First-principles data

Q: What does RPBE give for the (131) surface of TmNiGe2 (Cmcm)?
A: The OH adsorption energy (RPBE) is -0.80 eV, the ΔE_Cl (RPBE) is -1.39 eV and the RPBE adsorption energy of Cl relative to that of OH is -0.585 eV.

Q: What does r2SCAN+rVV10 give for the (100) surface of HgCd2SeS2 (Cmc21)?
A: The γ$_{surf}$ is 0.4 J/m2.

Task: estimate the r2SCAN+rVV10 result for the (100) surface of La3PtI3 (I4132).
Answer: γ$_{surf}$ 0.5 J/m2

Task: estimate the hybrid DFT (HSE06) result for monoclinic Ca$_4$TbO$_{10}$B$_3$ (Cm) (remark: 4f levels left out).
Answer: theoretical electronic band gap 6.2 eV

Task: estimate the r2SCAN+rVV10 result for InSbSe (Pm).
Answer: density 5.22 g/cm3, energy above the convex hull of competing phases 28 meV per atom and atomization energy per atom 3.11 eV atom⁻¹

Q: What does an optimally tuned hybrid give for rhombohedral AlScCO (R$\bar{3}$m)?
A: The theoretical electronic band gap is 1.2 eV.

Task: estimate the r2SCAN+rVV10 result for orthorhombic In$_{31}$MoP$_{32}$ (Cmm2).
Answer: density 4.75 g/cm3 and atomization energy per atom 3.47 eV atom⁻¹

Task: estimate the the study of a defect (r2SCAN, against HSE06's band edges) result for a silicon-on-selenium substitution in tetragonal BeMgSe$_2$ (I$\bar{4}$2d).
Answer: E$_{form}$ (mid-gap Fermi level, growth conditions favoring the defect) 3.19 eV

Task: estimate the DFT (PBEsol) result for cubic Hg$_3$Zr (Pm$\bar{3}$m).
Answer: theoretical electronic band gap 0.0 eV
In the lab, it shows a band gap of 0 eV (a metal, no gap).

Task: estimate the r2SCAN+rVV10 result for a neutral scandium monovacancy in tetragonal Sc$_4$GeSe$_3$ (I4/mmm) (Sc-rich).
Answer: defect formation energy 1.6 eV

Q: What does DFT (r2SCAN) give for a neutral oxygen monovacancy in monoclinic RuMnBa$_2$O$_6$ (C2/m) (O-rich)?
A: The defect formation energy is 3.0 eV.

Q: What does DFT (r2SCAN) give for triclinic TiCd$_7$Ag$_{16}$Si$_8$O$_{32}$ (P1)?
A: The density is 6.25 g/cm3, the energy above the convex hull of competing phases is 94 meV per atom and the atomization energy per atom is 4.46 eV atom⁻¹.

Task: estimate the DFT (r2SCAN) result for tetragonal Co$_2$CeAs$_2$ (I4/mmm) (remark: the magnetic order is undecided).
Answer: maximum on-site magnetic moment 1.19 μB, volume magnetization μ$_{0M}$ 0.20 T and abs(P(E$_F$)) 33 %
When it is measured, the saturation moment per atom is 0.2 μB (single crystal, 2 K, magnetization against field).

Task: estimate the r2SCAN+rVV10 result for the hexagonal Al$_3$BC$_3$(10$\bar{1}$0) surface (P6$_3$/mmc).
Answer: γ$_{surf}$ 1.8 J/m2

Q: What does r2SCAN+rVV10 give for Hg7Cd16RhSe16S8 (P1)?
A: The heat of formation is -0.5 eV atom⁻¹.

Q: What does r2SCAN+U give for monoclinic Ti$_4$Cr$_2$Ba$_2$O$_{13}$ (C2/m)?
A: The B$_0$ is 142 GPa.